Simulation summary

K₃P [P6₃/mmc] by r2SCAN meta-GGA => formation energy -0.34 eV/atom
PNO [P3₂] by DFT (PBEsol) => formation energy -1.24 eV/atom; vs measured: PNO (alloy, I-42d): formation enthalpy = -371.7 kJ/mol (298 K, high-temperature solution calorimetry in sodium molybdate melt)